We ran r2SCAN+SOC on Zn4Si in Cmmm and found that its volume is 15.8 Å³ per atom.
We ran DFT-r2SCAN on rhombohedral BiFeO3 in R3c ((10-10) plane strained biaxially by +1%) and found that its volume is 12.6 Å³ per atom. Measurements on unstrained BiFeO3 (R3c) find a volume of 12.48 Å³/atom (diffraction).
We ran BLYP+D3 on Na4H4TeS3 in Cm and found that its volume is 18.8 Å³ per atom.
We ran PET-OMAD-S (machine-learned potential) on HfPtCuZn in F-43m and found that its volume is 15.2 Å³ per atom.
We ran r2SCAN-L on PdB in Cmcm (remark: doubtful: it relaxed to a cell whose proportions differ from the given one's by over 8%) and found that its volume is 10.9 Å³ per atom.
When TiB in Cmcm is calculated with DFT-r2SCAN, the volume is 10.6 Å³ per atom. When TiB (Pnma) is measured, the volume is 10.67 Å³/atom (diffraction).
When half-Heusler LiMgP in F-43m is calculated with MS1, the volume is 17.7 Å³ per atom.
When Hf2ZnN in P63/mmc (pressurized to 3 GPa) is calculated with DFT (LDA), the volume is 14.6 Å³ per atom.
We ran DFT-PBEsol on RhRu in Pm-3m and found that its volume is 13.8 Å³ per atom.
When Hg2Ge2P3Bi in C2 is calculated with DFT-r2SCAN, the volume is 25.1 Å³ per atom.
When Ti4SnGeAs2Te4 in I-42m (pressurized to 4.5 GPa) is calculated with DFT (LDA), the volume is 18.7 Å³ per atom.
When MoCr8 in I4/mmm is calculated with DFT-HSE06, the volume is 11.6 Å³ per atom.
We ran DFT-PBEsol on Si7C in Pmm2 and found that its volume is 17.1 Å³ per atom.
When CoRuPd2Si2 in P-4m2 is calculated with DFT-PBEsol, the volume is 13.3 Å³ per atom.
When Cu ([001] axis strained uniaxially by +1%) is calculated with r2SCAN+D3(BJ)-ATM, the volume is 11.3 Å³ per atom. In the lab, unstrained Cu (Fm-3m) shows a volume of 11.81 Å³/atom (diffraction).
We ran DFT-r2SCAN on Mg2SnPbS2Se2 in Cm (+2% uniaxial strain along [001]) and found that its volume is 23.4 Å³ per atom.